Computed values

Task: estimate the PBEsol result for Au₄Cr in I4/m (↑↓↑↓ spin stacking of (001) planes).
Answer: density of electronic states g(E) within roughly 0.4 eV on either side of the Fermi level 0.394 states/eV per atom and highest spin magnetic moment among all atomic sites 4.062 μ_B
Experiment gives Au4Cr (Au4X structure, I4/m) an ordered moment of 3.2 μB (for Cr, literature magnetic measurement).

Task: estimate the HSE06 result for Cs2BiPO4 in C2.
Answer: computed VBM–CBM gap 2.88 eV

Q: What does HSE06 give for TiSiC₂ in P3m1?
A: The computed Eg^dir is 1.672 eV.

Task: estimate the PBE+D3(BJ) result for Janus SnSSe in P3m1 (+2.4% isotropic strain within the (0001) plane) (remark: doubtful).
Answer: average high-frequency dielectric constant 11.38

Q: What does r²SCAN give for a two-dimensional crystal of GeSb₂SeTe₃ (ε_biax = +1.2% in plane) (remark: doubtful)?
A: The EA is 4.87 eV.

Task: estimate the PBEsol result for Sc3GaAlN5 in I4mm (-1.5% biaxial strain in the (001) plane).
Answer: V/N 10.2 Å³/atom

Q: What does r²SCAN give for Tl₅Th₃ in Cmcm (+0.5% isotropic strain within the (001) plane)?
A: The density of electronic states g(E) within roughly 0.4 eV on either side of the Fermi level is 0.553 states/eV per atom, the total energy per atom referenced to zero strain is 0.531 meV/atom and the mean biaxial stress (tension positive) is 0.620 GPa.

Task: estimate the PBEsol result for LiSrP in P-62m.
Answer: enthalpy of formation -0.99 eV per atom

Task: estimate the PBE result for TiHf₃O₈ in P4/mmm (remark: doubtful).
Answer: hole effective mass (harmonic mean over directions) 0.654 m_0

Task: estimate the LDA result for TeCl₂ (tellurium(II) chloride) in P4₂/mnm.
Answer: hole effective mass (harmonic mean over directions) 1.146 m_0

Q: What does LDA give for vacancy-ordered double perovskite Rb2SeBr6 in Fm-3m?
A: The computed VBM–CBM gap is 1.55 eV.

Task: estimate the PBEsol result for AlSrGeH in P3m1.
Answer: computed Eg^dir 1.318 eV

Task: estimate the AM05 result for Heusler MnNi₂Sb.
Answer: V/N 13.2 Å³/atom
When it is measured, the volume is 13.50 Å³/atom (diffraction).

Task: estimate the LDA result for Sn₂TiS₂Se₄ in P3m1 (uniaxial [112̄0] strain of -1%).
Answer: V/N 22.1 Å³/atom

Task: estimate the PBEsol result for AlBa₂SbO₆ in P4/mmm.
Answer: stiffness matrix element C33 222.8 GPa, stiffness matrix element C44 122.8 GPa, ν_VRH 0.215, polycrystalline longitudinal sound velocity 6.600 km/s, transverse wave speed cT in a polycrystalline solid 3.979 km/s and Debye temperature from elastic wave velocities 560.9 K

Q: What does PBE give for Co3O4 in Fd-3m (remark: not the ground state)?
A: The magnetization M is 0.43 μB per atom.